Calculated properties

Formula	Symmetry	Case	Theory	Remark	Result	experiment
TlAg47S24	Amm2	-	r2SCANh	-	volume 20.6 Å³/atom	-
KCdAs	P4/nmm	neutral Cd vacancy	r2SCAN+rVV10	-	change of the net moment by a vacancy 0.00 μB	-
Cu16 Mg6 Si7	Fm-3m	-	r2SCAN	-	volume 13.4 Å³/atom	volume = 13.63 Å³/atom (diffraction)
GaTa52Se27	I4	scheme: MBD-FI, parts: layers	HSE06 without dispersion (on r2SCAN+D4's structures)	-	exfoliation energy in HSE06 without a dispersion term 1.7 meV/Å²	-
(011) Mn5 O16 Sc3 Ti4 surface	P2/m	-	r2SCAN	-	work function 3.53 eV	-
(10-14) Ge2 Mg3 Se2 surface	R-3m	-	r2SCAN+rVV10	-	work function 3.04 eV	-
Al7 In1 Mn3 Sr1 Te16	P1	-	HSE06	-	computed band gap 2.07 eV	-
Sc6WO12	R-3	(0001) surface	r2SCAN+rVV10	-	semilocal electron affinity 3.44 eV; semilocal ionisation energy 7.06 eV	-
(012) As24 Ga16 Ge3 Hg1 Zn4 surface	P2	-	r2SCAN	-	surface energy 0.78 J/m2	-
Ba2 S4 Sn1	Pnma	-	r2SCAN	-	volume 29.9 Å³/atom	Ba2 S4 Sn1 (Pna21): volume = 29.54 Å³/atom (diffraction)
Ba1 In1 O6 Sr1 Ta1	R3	ion: H, by: interstitial, directions: 3	a search for hops corrected in HSE06 (with a learned potential, which alone relaxed some or all structures)	here with no correction for the supercell's size	migration barrier for interstitial H in all three directions, by HSE06 0.33 eV	-
GaTaN2	P63/mmc	interstitial H	r2SCAN	-	volume that one added H atom takes up 48.4 Å³; change of the cell's net moment with one H atom added 0.00 μB	-
RuZn3	Pm-3m	-	r2SCAN	-	magnetic moment 0.00 μB/atom	-
(10-1) F8 Pd1 Pt1 surface	C2	-	r2SCAN+rVV10	-	surface energy 0.71 J/m2	-
Al1 B4 Ti1 V2	P63/mmc	-	r2SCAN	-	density 4.62 g/cm³; cohesive energy 6.10 eV/atom; states at Fermi level 0.372 per eV per atom	-
TiMnSi4	F222	-	r2SCAN	-	magnetic moment 0.00 μB/atom	-
LiCd8Be6AlTe16	P-4	-	r2SCAN+rVV10	-	density 5.47 g/cm³; energy above competing phases 27 meV/atom; cohesive energy 2.99 eV/atom	-
Ca1 I12 Pt1 Sc6	R-3	-	r2SCAN+rVV10	-	density 5.03 g/cm³; energy above competing phases -3 meV/atom; cohesive energy 3.98 eV/atom	-
Al1 Mo1 O6 Ta1	Cmmm	-	r2SCAN+rVV10	-	shear modulus 126 GPa; Young's modulus 325 GPa	-
Ni2 Sc3 Zn1	Fd-3m	-	r2SCAN	-	shear modulus 36 GPa; Young's modulus 97 GPa	-
Co1 Se2 Ta4	I4/mmm	-	r2SCAN+rVV10	-	largest atomic moment 1.81 μB; magnetisation 0.22 T; size of the spin polarisation at Fermi level 1 %; lead of parallel spins over the best other order 7.8 meV per magnetic atom	-
Ge1 Sr1 Zn1	P63/mmc	-	r2SCAN	-	shear modulus 39 GPa; Young's modulus 93 GPa	-
Cr1 O5 Ti1	Pnma	-	r2SCAN	-	shear modulus 31 GPa; Young's modulus 74 GPa	-
Al2Te3 (aluminum telluride)	I-42d	-	r2SCAN	-	density 2.08 g/cm³; energy above competing phases 70 meV/atom; cohesive energy 3.29 eV/atom	Al2Te3 (phase not stated): density = 4.54 g/cm³, cohesive energy = 3.36 eV per atom (heats of formation)